DFT results

Q: What does r2SCAN meta-GGA give for CsNaMgSe<sub>2</sub> (space group I-4m2, No. 119)?
A: The hole effective mass (harmonic mean over directions) is 1.431 m0 and the median energy of optical excitations is 6.365 eV.

Task: estimate the HISS result for ordered InSb<sub>0.75</sub>P<sub>0.25</sub> (space group Cm, No. 8) (-1% axial strain in the [001] direction).
Answer: V/N 31.7 Å^3/atom

Task: estimate the GFN1-xTB (tight binding) result for ordered AlP<sub>0.5</sub>As<sub>0.5</sub> (space group Pmc2<sub>1</sub>, No. 26) (+0.5% axial strain in the [100] direction).
Answer: strain energy 0.151 meV/atom and uniaxial normal stress (compression negative) 0.451 GPa

Q: What does LDA (VWN) give for VNi<sub>2</sub> (space group Cmcm, No. 63) (lattice fixed to that of NbNi<sub>2</sub>)?
A: The D(E) averaged from about 0.4 eV below to about 0.4 eV above E<sub>F</sub> is 0.994 states/eV per atom.

Task: estimate the SG4 result for WAl2Cu (space group P4/mmm).
Answer: V/N 14.1 Å^3/atom

Q: What does r2SCAN meta-GGA give for zinc diarsenide (ZnAs<sub>2</sub>) (space group I4<sub>1</sub>22, No. 98)?
A: The V/N is 21.5 Å^3/atom.
In experiments on ZnAs2 (P21/c), the volume is 23.29 Å³/atom (diffraction).

Task: estimate the DFT-LDA result for Hf<sub>2</sub>TiSe<sub>3</sub>S<sub>3</sub> (space group P1, No. 1) (under an applied pressure of 6 GPa).
Answer: V/N 19.1 Å^3/atom

Q: What does r2SCAN meta-GGA give for LiNaRbH₃ (space group Imm2, orthorhombic)?
A: The frequency of the highest optical mode at Γ in the computed cell is 1061 1/cm.

Task: estimate the DFT (PBEsol) result for Sr<sub>2</sub>IrGe (space group R3m, No. 160).
Answer: bulk resistivity × MFP, basal plane 12.67 10⁻¹⁶ Ω m² and polycrystalline Poisson's ratio ν (Hill average) 0.344

Q: What does HSE06 hybrid DFT give for LuCo<sub>4</sub>Au (space group F-43m, No. 216)?
A: The heat of formation is -0.31 eV/atom.

Q: What does r2SCAN meta-GGA give for CsLiTeBr<sub>6</sub> (space group P312, No. 149) (remark: doubtful)?
A: The hole effective mass (harmonic mean over directions) is 8.264 m0.

Q: What does r2SCAN meta-GGA give for ordered In<sub>1.5</sub>Ga<sub>0.5</sub>AsBi (space group Pmm2, No. 25)?
A: The heat of formation is -0.18 eV/atom.

Task: estimate the HSE06 hybrid DFT result for Ir<sub>2</sub>PtNi (space group I-4m2, No. 119) (remark: without LO-TO splitting).
Answer: top zone-centre optical mode 238 1/cm

Task: estimate the DFT (PBEsol) result for Sn<sub>4</sub>PN<sub>7</sub> (space group R3, No. 146).
Answer: computed electronic band gap 0.35 eV

Q: What does r2SCAN meta-GGA give for InAl3N3As (space group R3m) (remark: doubtful: the k-mesh, or the interpolation on it, may be too coarse; without LO-TO splitting)?
A: The top zone-centre optical mode is 747 1/cm.

Task: estimate the HSE06 hybrid DFT result for stannite Ag<sub>2</sub>CdSnSe<sub>4</sub> ((110) plane strained biaxially by +4.5%).
Answer: V/N 29.7 Å^3/atom

Task: estimate the SCAN result for tantalum diarsenide (TaAs<sub>2</sub>) (space group P-1, No. 2).
Answer: D(E) averaged from about 0.4 eV below to about 0.4 eV above E<sub>F</sub> 0.107 states/eV per atom

Q: What does SevenNet-0 (machine-learned potential) give for RbAcTe<sub>2</sub> (space group P6<sub>3</sub>/mmc, No. 194)?
A: The softest optical mode frequency at q = 0 (negative if unstable) is 18.00 1/cm.

Task: estimate the DFT-LDA result for K<sub>2</sub>CdCl<sub>4</sub> (space group C2/m, No. 12) (remark: doubtful: it relaxed to a cell whose proportions differ from the given one's by over 8%).
Answer: compression modulus 29 GPa

Task: estimate the DFT (PBEsol) result for Ga5P3As2 (space group R3m).
Answer: isotropic aggregate V<sub>S</sub> 3.241 km s⁻¹ and θ<sub>D</sub>^el 387.3 K

Q: What does DFT (PBEsol) give for iridium monoboride (IrB) (space group P6<sub>3</sub>/mmc, No. 194)?
A: The D(E) averaged from about 0.2 eV below to about 0.2 eV above E<sub>F</sub> is 0.146 states/eV per atom, the isotropic shear modulus μ (Hill approximation) is 143.6 GPa, the Young's modulus (Voigt–Reuss–Hill average) is 378.1 GPa, the elastic tensor component C<sub>11</sub> is 574.5 GPa, the elastic tensor component C<sub>12</sub> is 250.8 GPa and the elastic tensor component C<sub>13</sub> is 282.1 GPa.

Q: What does DFT (PBEsol) give for AgAu<sub>2</sub>Al (space group P6<sub>3</sub>/mmc, No. 194)?
A: The compression modulus is 130 GPa.

Q: What does r2SCAN meta-GGA give for HgHfN2 (space group R-3m) (remark: doubtful)?
A: The effective mass of electrons is 0.41 m0.

Task: estimate the DFT (PBEsol) result for Ag<sub>2</sub>GaTlO<sub>4</sub> (space group P-3m1, No. 164).
Answer: softest optical mode frequency at q = 0 (negative if unstable) 21.55 1/cm

Q: What does PBEsol+DMFT give for Ni<sub>2</sub>AuCu (space group P4/mmm, No. 123)?
A: The largest lasting magnetic moment of any d shell in the paramagnetic regime is 0.367 Bohr magnetons, the largest unscreened (instantaneous) d-shell local moment is 1.009 Bohr magnetons and the effective mass enhancement is 2.504.

Task: estimate the DFT (PBEsol) result for RbCrS<sub>2</sub> (space group R3m, No. 160) ((10-10) plane strained biaxially by -1%).
Answer: V/N 20.5 Å^3/atom

Task: estimate the HSE06 hybrid DFT result for NiGa<sub>2</sub>Se<sub>4</sub> (space group P-42m, No. 111).
Answer: V/N 24.2 Å^3/atom

Task: estimate the PET-OMAD-S (machine-learned potential) result for IrZnIn2 (space group P63/mmc).
Answer: heat of formation -0.14 eV/atom

Q: What does r2SCAN meta-GGA give for ordered ZnSnAs<sub>1.5</sub>Sb<sub>0.5</sub> (space group C2, No. 5)?
A: The V/N is 26.8 Å^3/atom.

Q: What does HSE06 hybrid DFT give for CaY<sub>2</sub>InS (space group P4/mmm, No. 123)?
A: The V/N is 28.0 Å^3/atom.

Q: What does HSE12 give for vacancy-ordered double perovskite cesium platinum iodide?
A: The computed minimum vertical band gap is 1.804 eV.
In the lab, Cs2PtI6 (Fm-3m) shows an optical gap of 1.3 eV (powder, UV-vis-NIR with integrating sphere).

Q: What does r²SCAN+D3(BJ) give for SrHfV<sub>2</sub>O<sub>8</sub> (space group P-3m1, No. 164)?
A: The V/N is 15.4 Å^3/atom.